Measurements on SnSe (Fm-3m) find a volume of 27.27 Å³/atom (diffraction). At the r²SCAN+rVV10 level, rocksalt tin(II) selenide shows a volume of 26.8 Å³ per atom. According to DFT-PBE, Al6N5Sb (Cm) has a density of states within about 0.4 eV of the Fermi level of 0.106 states/eV per atom. According to DFT (LDA), AsSbSe2Te (R3m) (remark: without LO-TO splitting) has a highest zone-center phonon of 208 cm⁻¹. According to rev-vdW-DF2, ReW2NbSe8 (Pmm2) has an electron effective mass of 0.62 electron masses. According to DFT-PBEsol, InLiB2C2 (Imm2) (with the lattice vectors of LiAgB2C2) has a mean distance to the nearest neighbour of 1.871 Å and a mean distance from the In site to its 18 nearest neighbours of 2.647 Å. At the PET-OMat-S (machine-learned potential) level, CdMnZnS3 (Imm2) (remark: not the ground state) shows a bulk modulus of 60 GPa. According to DFT (LDA), TiZnNi2 (Fm-3m) has a density of states within about 0.2 eV of the Fermi level of 0.754 states/eV per atom, a mean Fermi velocity of 3.486 10⁵ m/s, a shear modulus (Hill average) of 57.61 GPa, a Young's modulus (Hill average) of 157.5 GPa, an elastic constant C11 of 227.2 GPa and an elastic constant C12 of 182.4 GPa. As measured, SiC (3-layer polytype, F-43m) has a highest zone-centre phonon of 795 cm⁻¹ (Raman). According to DFT-PBEsol, 4H-carborundum (P63mc) (remark: without LO-TO splitting) has a highest zone-center phonon of 906 cm⁻¹. According to PBE+U, Mn9HfO20 (C2/m) has a magnetic moment of 0.91 μB per atom. According to DFT-r2SCAN, ordered Mg0.5Zn0.5GeO3 (R3) (under 6 GPa) has a volume of 9.5 Å³ per atom. At the AM05 level, TaK2SbO6 (Fm-3m) shows a formation energy of -2.08 eV per atom. At the DFT (LDA) level, ordered AgInS0.5Se1.5 (C2) (-0.75% strain applied along the [100] axis) shows a longest distance from S to its first shell of neighbours of 2.480 Å and a mean transverse strain of 0.297 %. At the DFT-PBEsol level, Sr3AlNbO7 (I4mm) (-0.5% biaxial strain in the (001) plane) shows a lattice constant a of 3.875 Å, a lattice constant c of 20.67 Å, a density of 5.292 g/cm³, a mean distance to the nearest neighbour of 2.070 Å, a shortest distance from Nb to its first shell of neighbours of 1.899 Å and a longest distance from Nb to its first shell of neighbours of 2.048 Å. According to HSE06@PBE, PbCdO2 (P21/m) (with the lattice vectors of CdSnO2) has a computed band gap of 1.80 eV. According to LAK, Zr2WMoN4 (Cm) has a density of states within about 0.2 eV of the Fermi level of 0.277 states/eV per atom. Experiment gives unstrained AlF3 (R-3c) a volume of 10.92 Å³/atom (diffraction). According to r²SCAN+D3(BJ), AlF3 (aluminum trifluoride) (Pm-3m) (under biaxial strain of -1% in the (001) plane) has a volume of 11.6 Å³ per atom.